First-principles data

compound  symmetry  system  functional  remark  result  lab value
Ca₃Fe₂Si₃O₁₂  Ia3̄d, cubic  -  GGA-PBEsol  in its own antiferromagnetic order  net magnetic moment μ 0.00 Bohr magnetons per atom  -
Cs₂AgVS₄  Fddd, orthorhombic  on the r2SCAN+rVV10 structure  DD-r2SCANH with spin-orbit coupling  -  calculated bandgap energy 3.25 eV  -
BeTe  F-43m  -  GGA-PBEsol  of the electrons alone, at long wavelengths  refractive index (RI) 2.74; birefringence magnitude 0.000  refractive index = 2.65 (at 589 nm)
γ-germanium nitride  Fd3̄m, cubic  -  r2SCAN meta-GGA  -  formation enthalpy -0.06 eV atom⁻¹  Ge3N4 (phase not stated): formation enthalpy = -15.7 kcal/mol (298 K)
PbVO₂(SeO₃)F  Pbca, orthorhombic  -  optB88-vdW  -  formation enthalpy -1.88 eV atom⁻¹  -
BiSeI (bismuth selenoiodide)  Pnma, orthorhombic  -  optB86b-vdW  -  average volume per atom 32.8 Å³ per atom  volume = 32.34 Å³/atom (293 K, diffraction)
Nd₃Ni₁₃B₂  P6/mmm, hexagonal  -  MS2  -  lattice constant a 4.963 Å; unit-cell parameter c 10.761 Å  a = 5.023 Å (298 K)
Ba₂B₁₀O₁₇  P1̄, triclinic  -  revPBE+D3  -  formation enthalpy -2.51 eV atom⁻¹  -
hexagonal FeGe  P6/mmm  -  LAK  -  average volume per atom 15.9 Å³ per atom  FeGe (P213): volume = 12.89 Å³/atom (diffraction)
V₂GeC MAX phase  -  -  rev-vdW-DF2  -  c33 286 GPa; c44 152 GPa; c66 84.3 GPa  -
magnesite (magnesium carbonate)  -  -  revPBE+D3  -  c33 145 GPa; c44 55.0 GPa; c66 89.2 GPa  C33 = 156 GPa (magnesite), C44 = 54.8 GPa (ultrasonic), C66 = 93 GPa (Brillouin scattering)
K₂CuNbS₄  Fddd, orthorhombic  -  LAK  -  formation enthalpy -1.29 eV atom⁻¹  -
AlTi₄N₃  P6₃/mmc, hexagonal  -  BLYP  -  bulk modulus K 182 GPa  bulk modulus = 216 GPa (MAX phase)
ThO2  Fm-3m  -  BLYP  -  lattice constant a 5.681 Å  a = 5.6 Å
TiOCl (titanium(III) oxychloride)  Pmmn, orthorhombic  -  GGA-PBEsol  -  isotropic modulus of rigidity 19.0 GPa; effective isotropic Young modulus Y 44.7 GPa; ν (polycrystalline) 0.179; c11 135 GPa; c12 -2.4 GPa; c13 2.3 GPa  -
cubic cesium sodium iron chloride  -  -  optB86b-vdW  -  average volume per atom 27.2 Å³ per atom  volume = 27.64 Å³/atom (300 K, diffraction)
corundum-type V2O3  R-3c  -  r2SCANh  -  isotropic modulus of rigidity 101 GPa; effective isotropic Young modulus Y 264 GPa; ν (polycrystalline) 0.306; c11 353 GPa; c12 152 GPa; c13 170 GPa  shear modulus = 80.18 GPa (α-Al2O3 type (trigonal), single crystal, 273 K, Hill average, ultrasonic pulse), Poisson's ratio = 0.294 (α-Al2O3 type (trigonal), single crystal, 298 K, Hill average, ultrasonic pulse), C11 = 265 GPa (high-temperature metallic phase, 298 K), C12 = 71 GPa (trigonal, single crystal, 293 K, ultrasonic), C13 = 148 GPa (trigonal, single crystal, 293 K, ultrasonic)
half-Heusler LuPtBi  F-43m  -  rVV10  -  average volume per atom 25.5 Å³ per atom  -
fluorite-type strontium chloride  -  -  HSE06 hybrid DFT  -  calculated direct gap Eg^dir 6.83 eV  band gap = 7.5 eV (Cl K and L2)
spinel tin nitride  Fd3̄m, cubic  -  optB86b-vdW  -  c33 250 GPa; c44 126 GPa; c66 126 GPa  -
Fe2P-type Pd₂Ge  -  -  revPBE  -  average volume per atom 15.7 Å³ per atom  -
Li2BeF4  R-3  -  MACE-MPA-0 (a learned potential that was trained on PBE), at its own relaxed structure and not DFT's  -  average volume per atom 11.7 Å³ per atom  volume = 10.82 Å³/atom (diffraction)